Calculated properties

| Formula | Symmetry | System | Functional | Remark | Result | measured |
|---|---|---|---|---|---|---|
| AlBAs2 | R3m | (11-20) surface, 16.7 Å film | PBE | - | theoretical Eg 0.27 eV | - |
| trigonal indium aluminum antimonide In₂AlSb₃ | P3m1 | (112̄0) face, 4.5 Å thick layer | r2SCAN | - | mean nearest-neighbor separation 2.712 Å; distance between the top and bottom atomic planes of the slab 3.044 Å; smallest interatomic separation 2.622 Å | - |
| tetragonal Na₄MgTe₂Cl₂ | I4/mmm | - | LDA | - | static relative permittivity 13.8 | - |
| orthorhombic rubidium potassium niobium oxide RbKNb₂O₆ | Amm2 | N-for-O substitution (site 4 of 4), doped with 8.33% nitrogen | r2SCAN | - | total magnetization of the cell 1 μB; largest local magnetic moment (spin contribution) 0.534 μB | - |
| rhombohedral scandium aluminum nitride ScAlN₂ | R3m | (112̄0) face, 9.8 Å thick layer | PBE | - | surface energy γ 1.35 J/m² | - |
| In2GeSiO7 | Cm | Sn substituting for Ge, 1 in 4 | PBEsol | - | lattice parameter along the a axis 6.550 Å; b lattice parameter 8.811 Å; c-axis length 4.911 Å; average distance from the impurity site to the 4 nearest atoms 1.948 Å; change in cell volume per atom 1.435 % | - |
| alpha-cristobalite SiO2 | P41212 | (001) surface, 8.9 Å film | HSE06@PBE | - | theoretical Eg (direct) 5.438 eV | bulk SiO2 (P42/mnm): optical gap 8.75 eV (single crystal, 290 K, optical absorption threshold) |
| monoclinic TaMoGe₂Si₂ | C2/m | (100) face, 12.2 Å thick layer | SevenNet-l3i5 (machine-learned potential) | - | surface energy γ 0.90 J/m² | - |
| orthorhombic Tl₂BiAsCl₈ | Immm | - | SevenNet-l3i5 (machine-learned potential) | - | formation enthalpy -0.90 eV/atom | - |
| orthorhombic niobium molybdenum selenide NbMoSe₄ | Pmma | - | PBE+D3(BJ) | - | formation enthalpy -0.76 eV/atom | - |
| TiCrO4 | Cmmm | - | PBE | - | lattice parameter along the a axis 6.450 Å; b lattice parameter 6.482 Å; c-axis length 2.935 Å; density 4.435 g cm⁻³; mean nearest-neighbor separation 1.929 Å; smallest interatomic separation 1.913 Å | - |
| ScIn3O6 | R3 | - | PBEsol | - | formation enthalpy -2.11 eV/atom | - |
| Mo2SSe3 | P3m1 | Br substituting for Se (site 2 of 3), 1 in 12 | rev-vdW-DF2 | - | lattice parameter along the a axis 3.270 Å; c-axis length 12.84 Å; average distance from the impurity site to the 3 nearest atoms 2.651 Å; change in cell volume per atom 0.136 % | - |
| cubic scandium indium nitride ScIn₃N₄ | Pm3̄m | Hg-for-Sc substitution, on 1 of 4 sublattice sites | PBE | doubtful: it includes the strain energy of another functional's geometry | substitutional energy 7.04 eV | - |
| hexagonal Laves phase YOs₂ | - | Hf-for-Y substitution, on 1 of 12 sublattice sites | PBEsol | - | substitutional energy -0.14 eV | - |
| orthorhombic SbSI | Pnma | Te-for-I substitution, on 1 of 8 sublattice sites | r2SCAN | - | total magnetization of the cell 1 μB; largest local magnetic moment (spin contribution) 0.414 μB | - |